{"compound": "hexagonal In2PSbSr", "space_group": "P63mc", "system": "+0.5% [0001] uniaxial strain", "method": "PBE0@PBE", "remark": "doubtful: the step to a band edge, which was taken from another method's bands, may not hold here", "calculated VBM–CBM gap [eV]": 0.5}
{"compound": "orthorhombic GeHfO4", "space_group": "Pmn21", "system": "biaxially strained by -1.6% in the (001) plane", "method": "PBEsol", "volume per atom [Å3/atom]": 18, "experiment": "unstrained GeHfO4 (I41/a): volume = 10.34 Å³/atom (diffraction)"}
{"compound": "B2 ScRu", "space_group": "Pm-3m", "system": "+0.75% biaxial strain in the (001) plane", "method": "CHGNet 0.3.0 (machine-learned potential)", "E(ε) − E(0) [meV per atom]": 0.758, "mean biaxial stress (tension positive) [GPa]": 0.975}
{"compound": "alpha-Zr", "space_group": "P63/mmc", "system": "at p = 2 GPa", "method": "r2SCAN", "density of states within about 0.2 eV of the Fermi energy [states/eV per atom]": 0.836}
{"compound": "tetragonal O6SnSrTi2", "space_group": "P4mm", "method": "PBEsol", "remark": "doubtful", "conduction-band effective mass [m_0]": 0.70}
{"compound": "Sn6GePb9", "space_group": "R3m", "method": "RPBE", "volume per atom [Å3/atom]": 42}
{"compound": "rhombohedral Ge2SbV", "space_group": "R3m", "method": "PET-OMAD-S (machine-learned potential)", "formation energy per atom [eV per atom]": 0.2}
{"compound": "InGa5P3As3", "space_group": "Pm", "method": "PBEsol", "formation energy per atom [eV per atom]": -0.3}
{"compound": "tetragonal ordered Ga0.5Al0.5P", "space_group": "P-4m2", "method": "GFN1-xTB (tight binding)", "bulk elastic modulus [GPa]": 69}
{"compound": "rhombohedral CN3Nb3Ta", "space_group": "R3m", "method": "PBE", "formation energy per atom [eV per atom]": -0.9}
{"compound": "Au2NiAg", "space_group": "F-43m", "system": "at 10 GPa", "method": "EAM (force field)", "volume per atom [Å3/atom]": 15}
{"compound": "rhombohedral MoSeTe", "space_group": "R3m", "system": "+6.75% [1-100]/[11-20] shear strain", "method": "PBE+D3(BJ)", "lowest zone-center optical phonon frequency (negative if imaginary) [cm⁻¹]": 137.5}
{"compound": "KTaO3", "space_group": "Pnma", "method": "vdW-DF-cx", "calculated VBM–CBM gap [eV]": 1.8, "experiment": "KTaO3 (perovskite): band gap = 3.5 eV (indirect)"}
{"compound": "trigonal C2NbSi", "space_group": "P3m1", "system": "-0.75% [1-100] uniaxial strain", "method": "AM05", "density of states within about 0.4 eV of the Fermi energy [states/eV per atom]": 0.413}
{"compound": "orthorhombic PdSe2", "space_group": "Pbca", "method": "PET-MAD-S 1.6 (machine-learned potential)", "remark": "doubtful: it includes the strain energy of another functional's geometry", "formation energy per atom [eV per atom]": -0.3}
{"compound": "cubic BN", "system": "(001) plane strained biaxially by +2%, remaining dimensions unchanged", "method": "PBE", "mean nearest-neighbor separation [angstrom]": 1.591, "shortest B–neighbor distance in the first coordination shell [angstrom]": 1.591, "maximum first-shell bond length around boron [angstrom]": 1.591}
{"compound": "1T-Te2Ti", "space_group": "P-3m1", "method": "LDA", "density of states within about 0.2 eV of the Fermi energy [states/eV per atom]": 0.489, "average v_F [10⁵ m/s]": 4.292}
{"compound": "Zn5S3Se2", "space_group": "R3m", "system": "+2% uniaxial strain along [1-100], other dimensions held", "method": "PET-MAD-S 1.6 (machine-learned potential)", "E(ε) − E(0) [meV per atom]": 2.868, "uniaxial stress (+ tensile, − compressive) [GPa]": 2.205}
{"compound": "alpha-Sn", "space_group": "Fd-3m", "system": "at p = 1.5 GPa", "method": "LDA", "density of states within about 0.2 eV of the Fermi energy [states/eV per atom]": 0.052}
{"compound": "TlPb", "space_group": "R-3m", "method": "PET-OMat-S (machine-learned potential)", "bulk elastic modulus [GPa]": 32}
{"compound": "rhombohedral ordered CdSe0.5Te0.5", "space_group": "R3m", "method": "PBEsol", "volume per atom [Å3/atom]": 31}
{"compound": "tetragonal CaHMgN", "space_group": "I41md", "method": "PET-OMat-S (machine-learned potential)", "volume per atom [Å3/atom]": 14}
{"compound": "trigonal ordered In0.25Ga0.75As", "space_group": "P3m1", "method": "r2SCAN", "hole effective mass (harmonic mean over directions) [m_0]": 0.128}
{"compound": "Zn4TeSSe2", "space_group": "Pm", "method": "PBEsol", "a [angstrom]": 6.575, "b lattice parameter [angstrom]": 4.005, "length of lattice vector c [angstrom]": 6.937, "ρ [g cm⁻³]": 5.266, "mean nearest-neighbor separation [angstrom]": 2.400, "lattice angle β of the conventional cell [deg]": 90.00}